Computed values

NbMo4PtAl2 in No. 6 by HSE06 → calculated band gap 0.0 eV
Zr5RhZn4 in No. 123, (110) facet, 9.4 Å thick film by HSE06 → calculated band gap 0.0 eV
Y2Pd6Sb3 in No. 189, (10-10) facet, 13.1 Å thick film by HSE06 → calculated band gap 0.0 eV
Sc4ZnC2Bi in P-6m2, (11-20) surface, 6.7 Å film by PBEsol → calculated band gap 0.0 eV
strontium titanium trioxide (SrTiO3) in No. 148, (10-11) facet, 8.9 Å thick film by PBEsol → calculated band gap 3.6 eV; vs observed: bulk SrTiO3 (Pm-3m): band gap 3.2 eV (powder, photoelectrochemical photocurrent spectrum)
Y2Cu2O5 in No. 12, (010) facet, 5.8 Å thick film by PBEsol+DMFT → calculated band gap 0.0 eV
Mg6InBi5 in P-1, (010) surface, 19.6 Å film by PBEsol → calculated band gap 0.0 eV
La8CuSn2 in No. 2 by HSE06 → calculated band gap 0.0 eV
NbMo4SSe9 in No. 8, freestanding sheet, 1L nanosheet by HSE12s → calculated band gap 0.0 eV
Ca3La4 in I4/mmm, (101) surface, 3.7 Å film by HSE06 → calculated band gap 0.0 eV
HgPb2Br4 in No. 12, (110) facet, 12.7 Å thick film by r²SCAN+rVV10 → calculated band gap 2.0 eV
MnPdP in No. 129, (100) facet, 5.4 Å thick film by HSE06 → calculated band gap 0.0 eV
NiCu2Al in No. 160, (11-20) facet, 3.9 Å thick film by HISS → calculated band gap 0.0 eV
LaZn2In, (001) surface slab, roughly 8 angstroms thick, using the ordered phase's crystallographic axes, outermost indium atoms replaced by aluminum by HSE06 → calculated band gap 0.0 eV
Co5Cu2 in No. 166 by r2SCAN → calculated band gap 0.0 eV
ScRu2CoGa4 in R-3m by HSEsol → calculated band gap 0.0 eV
Ba2Y2O5 in C2/m by DD-RSH-CAM → calculated band gap 5.6 eV
Sc2IrCo in No. 225, (110) facet, 6.7 Å thick film by BEEF-vdW → calculated band gap 0.0 eV
V2SnO6 in No. 162 by r2SCAN → calculated band gap 0.0 eV
ordered GeS1.5Se0.5, freestanding sheet by PBEsol → calculated band gap 0.0 eV
ZnGa4As4S in No. 160 by HSE06 → calculated band gap 1.4 eV
SrAg2AlSe4 in No. 23 by HSE06 → calculated band gap 0.0 eV
V3Mo3Sb2 in No. 155, (10-10) facet, 10.1 Å thick film by r²SCAN+SOC → calculated band gap 0.0 eV
V2AlGa2 in No. 1 by PBEsol → calculated band gap 0.0 eV
CdSn2Se2S in No. 139 by rev-vdW-DF2 → calculated band gap 0.0 eV
LaAl2Ge2, (11-20) surface slab, approx. thickness 8 Å, Sr instead of the outermost La by HSE06 → calculated band gap 0.0 eV
VAu3 in No. 129, (001) facet, 13.3 Å thick film by r2SCAN → calculated band gap 0.0 eV
ZrTaIr2 in P4/mmm, (110) surface, 4.2 Å film by r2SCAN → calculated band gap 0.0 eV
Sc4Ni2ZnGa in No. 166, (10-10) facet, 5.3 Å thick film by HSEsol → calculated band gap 0.0 eV
ordered In0.6Al0.4P in No. 12 by OFR2 → calculated band gap 0.0 eV; vs observed: In0.6Al0.4P (alloy, P63mc): band gap 2.23 eV (nanostructure, 300 K, photoluminescence)
Zr2BTe in No. 194, (11-20) facet, 7.2 Å thick film by HSE06 → calculated band gap 0.0 eV
Ta2WMn in Fm-3m, (110) surface, 6.6 Å film by HISS → calculated band gap 0.0 eV